Calculated properties

[PBEsol] Ti2B (Fd-3m): ρ = 4.180 g/cm3, average nearest-neighbour interatomic distance = 2.178 Å, unit cell dimension a = 8.782 Å, mean distance d_avg of the 6 nearest atoms from the B site = 2.178 Å
[PBEsol] monoclinic ordered Sn0.5Si0.5SSe (C2, no. 5), (001) biaxial strain, ε = +1.5%: maximum first-shell bond length around tin = 2.550 Å, ε⊥ (normal to the (001) plane) = -1.246 %
[SevenNet-0 (machine-learned potential)] trigonal gallium aluminum nitride (Ga2AlN3) (P3m1, no. 156), +2.4% uniaxial deformation along [0001], cell otherwise fixed: elastic strain energy = 7.255 meV atom⁻¹, tension-positive uniaxial stress = 8.390 GPa
[r²SCAN] cubic intermetallic CuAl (Pm-3m, no. 221): density of states within about 0.2 eV of the Fermi energy = 0.290 states/eV per atom, mean Fermi velocity ⟨vF⟩ = 9.107 10⁵ m/s
[PBE] monoclinic Ga2Al2NP3 (Pm, no. 6): lowest ω_opt(Γ) (< 0 if imaginary) = 81.89 cm⁻¹
[LDA] monoclinic ordered NiGe0.5Si0.5 (P2_1, no. 4) (remark: doubtful: it includes the strain energy of another functional's geometry): formation energy = -0.31 eV atom⁻¹
[RPBE] tin molybdenum selenide (SnMoSe4), atomically thin sheet: E_vac − EF = 5.20 eV
[PET-OMat-S+D3(BJ) (machine-learned potential)] monoclinic ordered Mg0.5Hg0.5ClBr (Cm, no. 8): Hill shear modulus = 8.17 GPa, modulus of elasticity (Hill average) = 21.54 GPa
[PBEsol] cubic chromium silver telluride (Cr2AgTe4) (Fd-3m, no. 227): unit cell dimension a = 11.28 Å, ρ = 6.690 g/cm3, average nearest-neighbour interatomic distance = 2.683 Å; vs lab value: a = 11.371 Å (diffraction)
[SevenNet-0+D3(BJ) (machine-learned potential)] tetragonal lutetium niobium oxide (LuNbO4) (P-4m2, no. 115): volume = 10.9 A^3/atom
[PBE] hexagonal magnesium cobalt germanide (MgCo6Ge6) (P6/mmm, no. 191), (10-10) biaxial strain, ε = -1%: calculated E_gap = 0.00 eV
[PBE+D3(BJ)] trigonal ordered W0.5Mo0.5S1.5Se0.5 (P3m1, no. 156): unit cell dimension a = 3.182 Å, lattice parameter c = 12.24 Å, ρ = 7.040 g/cm3, average nearest-neighbour interatomic distance = 2.426 Å
[PBEsol] HfTa3C4 (C2/m), +1% biaxial strain in the (100) plane: volume = 11.4 A^3/atom
[PBE] orthorhombic titanium tantalum vanadium nitride (Ti3Ta2VN6) (Amm2, no. 38): density of states within about 0.4 eV of the Fermi energy = 0.461 states/eV per atom
[PBE] B3 AlSb, -2% strain applied along the [111] axis (remark: doubtful): ⟨ε∞⟩ = 12.05; vs lab value: unstrained AlSb (zincblende, F-43m): electronic permittivity = 10.24 (from refractive index)
[GFN1-xTB (tight binding)] orthorhombic ordered AlP0.75As0.25 (Amm2, no. 38), (001) biaxial strain, ε = -1.2%: elastic strain energy = 1.937 meV atom⁻¹, average in-plane stress (tensile positive) = -1.220 GPa
[PBE] TaTe4 (P4/mcc): bulk modulus K = 32 GPa
[WC] trigonal magnesium zinc oxide (Mg2ZnO3) (P-3m1, no. 164), (0001) biaxial strain, ε = -0.75%: calculated direct band gap = 3.218 eV
[PBE] rhombohedral TeO3 (R-3c, no. 167): lowest ω_opt(Γ) (< 0 if imaginary) = 193.8 cm⁻¹
[MACE-MPA-0+D3(BJ) (machine-learned potential)] trigonal ordered In0.5Ga0.5S0.25Se0.75 (P3m1, no. 156), (0001) biaxial strain, ε = +2.4%: elastic strain energy = 9.254 meV atom⁻¹, average in-plane stress (tensile positive) = 2.212 GPa
[PBEsol] tetragonal intermetallic Ti2Ta2NbCo5 (P4/mmm, no. 123), (110) biaxial strain, ε = -1.5%: volume = 13.1 A^3/atom
[PBEsol] tetragonal GaBP2 (P-4m2, no. 115) (remark: doubtful: the gap is so narrow that the bands may be inverted): effective mass of electrons = 0.25 m_0
[SevenNet-0 (machine-learned potential)] RbSO2F (P21/m), +2% biaxial strain in the (001) plane, other dimensions held: elastic strain energy = 1.617 meV atom⁻¹, average in-plane stress (tensile positive) = 0.595 GPa
[PBEsol] rhombohedral sodium niobium sulfide (NaNbS3) (R3c, no. 161): hole effective mass (harmonic mean over directions) = 0.811 m_0